{"compound": "Ba4Se3Te", "space_group": "#139", "system": "-0.5% uniaxial strain parallel to [110]", "method": "mBEEF", "computed lowest direct band-gap energy E_dir [eV]": 2.567}
{"compound": "TaNi", "space_group": "#63", "method": "LDA", "density of states within about 0.2 eV of the Fermi energy [states/eV per atom]": 0.826, "avg. Fermi velocity v_F [10⁵ m/s]": 2.648}
{"compound": "NH4At", "space_group": "#44", "method": "N12", "remark": "without LO-TO splitting", "highest Γ-point phonon frequency [cm⁻¹]": 3381}
{"compound": "TaPt5", "space_group": "#12", "method": "r2SCAN+rVV10", "density of states within about 0.2 eV of the Fermi energy [states/eV per atom]": 0.612}
{"compound": "Ni2SiO4", "space_group": "#227", "system": "+1.6% (110) biaxial strain", "method": "optB88-vdW", "largest local magnetic moment (spin contribution) [μ_B]": 1.564, "experiment": "Ni2SiO4 (Pnma): ordered moment = 2.08 μB (for Ni, the larger of two sites' moments, at 2 K, by neutron diffraction, on a powder)"}
{"compound": "La2SnPbO2", "space_group": "#99", "method": "r²SCAN", "remark": "doubtful", "density of states within about 0.4 eV of the Fermi energy [states/eV per atom]": 0.291}
{"compound": "Cd2ZnTe3", "space_group": "#44", "method": "revTPSS", "computed band-gap energy [eV]": 0.98}
{"compound": "In2Al2As3P", "space_group": "#25", "method": "r²SCAN", "lowest q = 0 optical phonon frequency ν_opt (minus sign if imaginary) [cm⁻¹]": 55.48, "mean κ_lat (T = 300 K) [W/m-K]": 23.07, "average lattice thermal conductivity of the isotopically pure crystal at 300 K [W/m-K]": 23.12}
{"compound": "ZrCl4", "space_group": "#121", "system": "under an applied pressure of 8 GPa", "method": "HSE06+D3", "V/N [Å³/atom]": 23.0, "experiment": "ZrCl4 (P2/c) at ambient pressure: volume = 27.82 Å³/atom (diffraction)"}
{"compound": "ScZr2Al", "space_group": "#123", "method": "BEEF-vdW", "remark": "without LO-TO splitting", "highest Γ-point phonon frequency [cm⁻¹]": 284}
{"compound": "Be2SeTe", "space_group": "#122", "system": "+1.5% (100) biaxial strain", "method": "GGA-PBEsol", "static dielectric constant": 8.4}
{"compound": "Be2HgZnTe4", "space_group": "P3m1", "method": "GGA-PBEsol", "computed lowest direct band-gap energy E_dir [eV]": 0.719}
{"compound": "Zn4STe3", "space_group": "#38", "method": "GGA-PBEsol", "lowest q = 0 optical phonon frequency ν_opt (minus sign if imaginary) [cm⁻¹]": 35.35}
{"compound": "Pt4GaSn", "space_group": "#123", "method": "WC", "remark": "doubtful", "density of states within about 0.2 eV of the Fermi energy [states/eV per atom]": 0.355}
{"compound": "VWS3Se", "space_group": "#156", "system": "using the TaWS3Se cell parameters", "method": "r2SCAN+rVV10", "total magnetic moment per atom [μB per atom]": 0.16}
{"compound": "Y2Zn6Sn", "space_group": "#164", "method": "LDA", "density of states within about 0.2 eV of the Fermi energy [states/eV per atom]": 0.626}
{"compound": "SrTa2S4O2", "space_group": "#5", "method": "GGA-PBEsol", "average electron effective mass [m_e]": 1.38}
{"compound": "Pd6Cu2AuZn3", "space_group": "#65", "method": "GGA-PBEsol", "mean bond length at the Cu site for 12-fold coordination [Å]": 2.750}
{"compound": "NaLiTlSb", "space_group": "#160", "method": "r²SCAN", "ΔE_f [eV/atom]": -0.39}
{"compound": "CeMnGe", "space_group": "#129", "method": "HSEsol", "density of states within about 0.4 eV of the Fermi energy [states/eV per atom]": 0.731}
{"compound": "CaYCuSe3", "space_group": "#63", "method": "r²SCAN", "V/N [Å³/atom]": 23.3}
{"compound": "Ti3WAl2", "space_group": "#123", "method": "vdW-DF3-opt2", "ΔE_f [eV/atom]": -0.31}
{"compound": "AuBiO2", "space_group": "P21/m", "method": "HSE", "V/N [Å³/atom]": 17.8}
{"compound": "TaMoCuPt", "space_group": "#47", "method": "LDA", "V/N [Å³/atom]": 14.4}
{"compound": "InCu", "space_group": "Pmma", "method": "SevenNet-l3i5 (machine-learned potential)", "V/N [Å³/atom]": 17.8}
{"compound": "Al6AsN5", "space_group": "P31m", "method": "LAK", "remark": "doubtful: it includes the strain energy of another functional's geometry", "ΔE_f [eV/atom]": -1.24}
{"compound": "hexagonal Al4SiC4", "system": "+1% uniaxial strain parallel to [1-100]", "method": "r²SCAN", "remark": "without LO-TO splitting", "highest Γ-point phonon frequency [cm⁻¹]": 915}
{"compound": "Cr3N2", "space_group": "#166", "system": "using the Mo3N2 cell parameters", "method": "r2SCAN+rVV10", "computed band-gap energy [eV]": 0.00}
{"compound": "Rb3K3TeS2Se3", "space_group": "#146", "method": "GGA-PBEsol", "remark": "doubtful", "⟨ε_∞⟩": 3.699, "isotropically averaged refractive index n(λ → ∞)": 1.923}
{"compound": "CaMg3Se4", "space_group": "#8", "system": "-1.2% uniaxial strain parallel to [010]", "method": "HSE12s", "computed band-gap energy [eV]": 3.59}
{"compound": "CdIn2S4", "space_group": "#87", "method": "TPSS", "remark": "doubtful: it includes the strain energy of another functional's geometry", "ΔE_f [eV/atom]": -0.51}
{"compound": "La2AgAu", "space_group": "R-3m", "method": "r2SCAN+SOC", "V/N [Å³/atom]": 30.6}